Simulation summary

According to DFT-PBEsol, Ca₂CoZnO₂S₂ (space group P3m1) has a reflectance at 589 nm of 14.05 %, a refractive index at 589 nm of 2.140, an extinction coefficient at 589 nm of 0.315, a refractive index at 193 nm of 2.259 and an extinction coefficient at 193 nm of 1.448.
At the EAM (force field) level, Fe5Pt2 (space group C2/m) (remark: without LO-TO splitting) shows a top optical phonon of 324 cm⁻¹.
According to HSE06+D3(BJ), ZrSnSe₂Te₂ (space group P-3m1) ((0001) plane strained biaxially by -1.5%) has a density of states within about 0.2 eV of the Fermi level of 0.192 states/eV per atom.
According to DFT-PBEsol, NiMn2TiO6 (space group R3) has a volume of 9.8 Å³ per atom.
At the LDA (VWN) level, iridium diboride (space group Pmmn) (external pressure of 10 GPa) shows a density of states within about 0.2 eV of the Fermi level of 0.264 states/eV per atom.
At the DFT-PBEsol level, Ba₄Hf₃SnO₁₂ (space group P4/mmm) shows an energy of formation of -3.23 eV per atom.
At the WC level, Fe₄CoIn₂ (space group R-3m) shows a density of states within about 0.2 eV of the Fermi level of 0.649 states/eV per atom, a spin polarisation near the Fermi level of -16.94 % and a largest spin moment on one atom of 2.389 μB.
At the DFT (LDA) level, MnFe₂PtNi₂ (space group P4mm) ((001) plane strained biaxially by +2%) (remark: doubtful) shows a density of states within about 0.4 eV of the Fermi level of 1.154 states/eV per atom and a largest spin moment on one atom of 3.022 μB.
According to DFT (r2SCAN), ZnGa3 (space group Cmmm) has a density of states within about 0.2 eV of the Fermi level of 0.307 states/eV per atom and a mean Fermi velocity of 13.43 10⁵ m/s.
At the rev-vdW-DF2 level, cyclohexasulfur (sulfur) shows a volume of 22.6 Å³ per atom. As measured, it has a volume of 24.10 Å³/atom (diffraction).
According to PET-OMAD-S+D3(BJ) (machine-learned potential), YAuO₂ (space group P6₃/mmc) (uniaxial [11-20] strain of +1.5%) has an energy relative to the unstrained cell of 1.574 meV/atom and a uniaxial stress, positive in tension of 2.067 GPa.
According to SCAN+rVV10, ordered Cu₂Cd₀.₅Hg₀.₅I₄ (space group Amm2) has a hole mass (harmonic mean over directions) of 0.593 m_e.